Calculated properties

According to DFT (LDA), monoclinic Ga₂B₃P₅ in Cm, No. 8 has an onset of strong absorption (10 per μm) of 2.858 eV, a reflectance at 589 nm of 33.65 %, a refractive index at 589 nm of 3.760, an extinction coefficient at 589 nm of 0.091, a refractive index at 193 nm of 1.786 and an extinction coefficient at 193 nm of 3.323.

At the r2SCAN+SOC level, the neutral hydrogen interstitial in trigonal zirconium nitride Zr₂N in P-3m1, No. 164 (27-atom supercell) shows a density of states within about 0.4 eV of the Fermi level of 0.662 states/eV per atom.

According to HISS, an isolated sheet of monoclinic NbOBr₂ in C2, No. 5 (1 layer thick) has a calculated band gap of 2.3 eV.

According to DFT-HSE06, rhombohedral Mg₇Sc₇P₂Se₁₂ in R3, No. 146 (small pair separation) (remark: doubtful: it includes the strain energy of another functional's geometry) has an interaction energy of the pair (negative for attraction) of -0.023 eV.

At the DFT-PBEsol level, a neutral vacant cobalt site (next to 12 Co) in tetragonal intermetallic IrCo₄ in I4/mmm, No. 139 (25-atom supercell) shows a density of states within about 0.4 eV of the Fermi level of 1.344 states/eV per atom, a spin polarisation near the Fermi level of -32.46 %, a net spin moment of the cell of 29.91 μB and a largest spin moment on one atom of 1.777 μB.

At the rVV10 level, Ga substituting for S (site 2 of 3) in ZrS3 in P21/m (1 in 36) shows a substitution energy of 1.2 eV.

According to rMS-RPBEl, tetragonal strontium copper nickel phosphide SrCuNiP₂(100) surface in I-4m2, No. 119 (8.0 Å thick) has a density of states within about 0.2 eV of the Fermi level of 0.507 states/eV per atom.

When undoped Sr2SnO4 (Cmce) is measured, the optical gap is 4.6 eV (roughly, at an unstated temperature, by optical absorption). At the SCAN0 level, a molybdenum-for-tin substitution in tetragonal strontium tin oxide Sr₂SnO₄ in P4₂/ncm, No. 138 (on 1 of 4 sublattice sites) (remark: doubtful) shows a calculated widest gap near the Fermi level of 3.055 eV.

According to DFT-PBEsol, P substituting for Te (site 3 of 6) in MgHg2Te3 in P3m1 (1 in 18) has a substitution energy of 1.1 eV.

According to DFT-PBEsol, orthorhombic Ni₄GeSi(100) surface in Pmn2₁, No. 31 (7.5 Å thick) has a mean distance to the nearest neighbour of 2.338 Å, a distance between the film's outermost nuclei of 6.193 Å and a shortest distance between two atoms of 2.274 Å.

At the DFT-HSE06 level, a neutral S vacancy (site 6 of 7) in MgCd2Zn4S7 in Cm (28-atom cell, from the pure elements) shows a defect formation energy of 3.2 eV.

At the vdW-DF3-opt2 level, V3SiC in Pnma (remark: doubtful: it includes the strain energy of another functional's geometry) shows an energy of formation of -0.6 eV/atom.

According to DFT-r2SCAN, a neutral vacant scandium site in trigonal scandium palladium aluminum silicide Sc₃Pd₂Al₃Si in P31m, No. 157 (54-atom supercell) has a density of states within about 0.4 eV of the Fermi level of 0.425 states/eV per atom.

According to DFT-HSE06, a neutral cadmium antisite on the tin site in rhombohedral cadmium tin tungsten oxide Cd₃Sn₃WO₁₂ in R3, No. 146 (38-atom supercell) (remark: doubtful: a hybrid seldom loses a moment, so this one has probably kept a false state from its start) has a calculated widest gap near the Fermi level of 1.532 eV, a calculated gap between filled and empty levels of 0.236 eV, a net spin moment of the cell of 0.000 μB and a largest spin moment on one atom of 0.442 μB.

According to HISS, tetragonal intermetallic Ta₃In in P4/mmm, No. 123 has a density of states within about 0.4 eV of the Fermi level of 0.421 states/eV per atom.

According to DFT-HSE06, orthorhombic lanthanum gold zinc silicide LaAuZn₂Si(010) surface in Imm2, No. 44 (12.7 Å thick) has a density of states within about 0.2 eV of the Fermi level of 0.343 states/eV per atom.